DFT results

Crystal & Space group & Case & Method & Remark & Result & experiment \\
\hline
antipolar orthorhombic ZrO2 (010) surface & - & 15.1-Å-thick slab & r2SCAN & - & theoretical minimum direct band gap 4.145 eV & bulk ZrO2 (monoclinic, P21/c): smallest direct gap = 5.3 eV (electron energy loss spectroscopy) \\
CuPt-ordered GaInSb2 & #160 & neutral Sb_{i} center, 28 atoms/cell & r2SCAN & - & D(E) averaged from about 0.4 eV below to about 0.4 eV above E_F 0.129 states/eV per atom & - \\
LaIr2Al3 & Cmcm & (110) surface, 18.5 Å film & r2SCAN & - & specific surface energy 1.65 J/m^2 & - \\
Pb2SeTe (100) surface & #59 & 4.4-Å-thick slab & r2SCAN & - & E_vac − E_CBM 3.35 eV & - \\
SrPd2Ga & P63/mmc & (10-10) surface, 7.5 Å film & r2SCAN+SOC & - & E_vac − E_F 3.24 eV & - \\
Sb2SSeI2 & #6 & 2D sheet, 1 monolayer & HSE06+D3(BJ) & - & theoretical minimum direct band gap 2.257 eV; directionally averaged hole effective mass (harmonic mean) 0.813 m₀ & - \\
HgZn4S3Se2 & Imm2 & (100) surface, 5.9 Å film & HISS & - & E_vac − E_CBM 3.62 eV & - \\
Hf4S5Se3 & #156 & Sc_{Hf} center (site 2 of 4), 1/12 substitution & OFR2 & doubtful: it includes the strain energy of another functional's geometry & substitution energy 0.41 eV & - \\
intermetallic Co2Cu2Ni & #12 & - & rev-vdW-DF2 & doubtful: it includes the strain energy of another functional's geometry & enthalpy of formation 0.11 eV/atom & - \\
aluminum gallium tin telluride (Al3GaSn4Te4) & #6 & - & r2SCAN+D3(BJ) & - & theoretical band gap E_g 0.00 eV & - \\
Nb3Ag2Se6Te (010) surface & #38 & 15.2-Å-thick slab & r2SCAN & - & specific surface energy 0.77 J/m^2 & - \\
intermetallic SrCa3Ag8 & #5 & - & r2SCAN & - & D(E) averaged from about 0.4 eV below to about 0.4 eV above E_F 0.377 states/eV per atom; ΔH_mix relative to CaAg2 (Imma) and SrAg2 (Imma) 4.361 meV/atom & - \\
intermetallic BaMgAu2Ga & #119 & - & PET-MAD-S 1.6 (machine-learned potential) & doubtful: it relaxed to a cell whose proportions differ from the given one's by over 8% & bulk elastic modulus 59 GPa & - \\
intermetallic Y2Pt (001) surface & #62 & 4.4-Å-thick slab & PBEsol & - & D(E) averaged from about 0.4 eV below to about 0.4 eV above E_F 0.830 states/eV per atom & - \\
intermetallic CoCu2 (001) surface & #139 & 16.5-Å-thick slab & r2SCAN & - & D(E) averaged from about 0.2 eV below to about 0.2 eV above E_F 0.610 states/eV per atom; spin polarization P close to the Fermi level -53.41 %; maximum atom-resolved spin moment 1.857 Bohr magnetons & - \\
silver chromium tantalum sulfide (Ag2Cr3TaS8) & #10 & neutral H_{i} center, 28 atoms/cell & PBEsol+U & not the ground state & theoretical widest band gap in the vicinity of the Fermi level 0.326 eV; theoretical gap between the highest occupied and lowest unoccupied levels 0.326 eV & - \\